| compound | symmetry | system | theory | remark | result | expt. |
|---|---|---|---|---|---|---|
| Ti2Nb2C3N | Cmmm | - | AM05 | - | mean atomic volume 10 Å^3/atom | - |
| rhombohedral BiFeO3 | R3c | -1% uniaxial strain along [0001] | PBEsol+U | - | largest local magnetic moment (spin contribution) 4.268 μB | BiFeO3 (R3c): ordered moment = 3.9 μB (for Fe, give or take 0.2, including the spin that spreads onto neighbouring oxygen, at 5 K, by inelastic neutron scattering, on a single crystal) |
| rubidium aluminate | I4̄2d, #122 | - | r2SCAN meta-GGA | - | mean atomic volume 15 Å^3/atom | RbAlO2 (Fd-3m): volume = 15.47 Å³/atom (diffraction) |
| Cs₂MnI₅Br | I4mm, #107 | - | HSE06 hybrid DFT | - | formation energy per atom -1.1 eV per atom | - |
| ZrSnSe₂Te₂ | P3m1, #156 | - | rVV10 | - | second-order elastic constant C33 35.10 GPa; second-order elastic constant C44 5.77 GPa; ν_VRH 0.328 | - |
| ZrOsSi | P6̄2m, #189 | - | HISS | - | calculated electronic band gap 0.0 eV | ZrOsSi (Pnma): band gap = 0 eV (a metal, no gap) |
| Ba₂MgSe₂I₂ | I4/mmm, #139 | constrained to the Ba₂MgS₂I₂ lattice | r2SCAN meta-GGA | - | min. optical phonon freq. at Γ (imag. as negative) 49.67 1/cm; average ε_∞ 4.729; zero-frequency electronic refractive index (directional average) 2.175; refractive index difference n_e − n_o -0.006 | - |
| Li3PSe4 | I-42m | - | DFT-LDA | - | mean atomic volume 21 Å^3/atom | - |
| Cd₄SSe₂Te | I4̄, #82 | - | DFT (PBEsol) | - | formation energy per atom -0.5 eV per atom | - |
| CuYIn | P63/mmc | - | r2SCAN meta-GGA | - | mean atomic volume 22 Å^3/atom | - |
| Sn₂PbSi | P6̄m2, #187 | - | DFT-LDA | - | mean atomic volume 30 Å^3/atom | - |
| sodium indate | I4̄2d, #122 | - | HSE06 hybrid DFT | doubtful: it relaxed to a cell whose proportions differ from the given one's by over 8% | calculated electronic band gap 3.1 eV | NaInO2 (layered structure): band gap = 3.9 eV |
| Sc₄Zn₃CdSn₄ | Imm2, #44 | - | PET-MAD-S 1.6 (machine-learned potential) | - | mean atomic volume 20 Å^3/atom | - |
| Ta₂NbTiS₈ | Pmm2, #25 | - | HSE03 | - | calculated electronic band gap 0.0 eV | - |
| SrSO4 | I41/amd | - | r2SCAN meta-GGA | - | B_0 72 GPa | SrSO4 (celestite, Pnma): bulk modulus = 82.5 GPa (isotropic polycrystalline average) |
| Na₂Cd₂F₄BrCl | I4mm, #107 | - | r2SCAN+D4 | - | min. optical phonon freq. at Γ (imag. as negative) 43.60 1/cm; average ε_∞ 2.481; zero-frequency electronic refractive index (directional average) 1.575; refractive index difference n_e − n_o 0.105 | - |
| LiAlSe2O8 | C2/m | - | HSE06 hybrid DFT | - | calculated minimum direct band gap 5.305 eV | - |
| ScZrTi₂As₂ | I4mm, #107 | - | MACE-MPA-0 (machine-learned potential) | - | min. optical phonon freq. at Γ (imag. as negative) 114.0 1/cm | - |
| chalcopyrite copper gallium diselenide | - | (110) plane strained biaxially by +1.5% | PET-OMat-S+D3(BJ) (machine-learned potential) | - | strain energy 3.752 meV atom⁻¹; average in-plane stress (tensile positive) 1.820 GPa | - |
| delta-AuSn | P63/mmc | +1% uniaxial strain along [1-100] | r2SCAN meta-GGA | - | mean atomic volume 23 Å^3/atom | unstrained AuSn (P63/mmc): volume = 22.35 Å³/atom (diffraction) |
| Ca₂OSe | I4̄2d, #122 | - | r2SCAN meta-GGA | - | mean atomic volume 22 Å^3/atom | - |
| Cu₂CdGeSe₃Te | Cm, #8 | - | HSE06 hybrid DFT | - | calculated minimum direct band gap 0.813 eV; hole conductivity effective mass (directional harmonic mean) 0.236 m_e | - |
| ScInS₂ | R3̄m, #166 | (0001) plane strained biaxially by -0.5% | HSE06 hybrid DFT | - | strain perpendicular to the (0001) plane 0.271 % | - |
| CdSnGeO₄ | Pmc2₁, #26 | - | r2SCAN meta-GGA | - | formation energy per atom -1.4 eV per atom | - |
| HfScZn2 | Fm-3m | - | PET-OMAD-S (machine-learned potential) | without LO-TO splitting | highest phonon wavenumber at q = 0 (without LO–TO splitting) 231 1/cm | - |
| Ac₄N₂O₂BrCl | C222, #21 | - | r2SCAN+D3(BJ)-ATM | - | effective mass of electrons 0.39 m_e | - |
| Y₂AuCu | P4/mmm, #123 | - | HSE06 hybrid DFT | - | mean atomic volume 22 Å^3/atom | - |
| TiHfSb | I4mm, #107 | - | MACE-MPA-0 (machine-learned potential) | - | min. optical phonon freq. at Γ (imag. as negative) 118.3 1/cm | - |
| Hf₄PtCu | P4/mmm, #123 | - | DFT (PBEsol) | - | second-order elastic constant C33 173.2 GPa; second-order elastic constant C44 79.75 GPa; free-carrier plasma energy averaged over all directions 3.646 eV; bare in-plane plasma frequency ω_p,ab 4.041 eV; Drude plasma energy ħω_p along the c axis 2.689 eV; ρ_0λ averaged over transport directions 17.07 10⁻¹⁶ Ω m² | - |
| β1-trinickel silicide | - | - | OFR2 | - | mean atomic volume 10 Å^3/atom | - |
| CsH₂I | Pmmn, #59 | (001) plane strained biaxially by +1.6% | HSE06 hybrid DFT | - | calculated minimum direct band gap 5.509 eV | - |
| Cu₂InAlO₄ | C2/m, #12 | - | DFT (PBEsol) | doubtful | ε(0) 9 | - |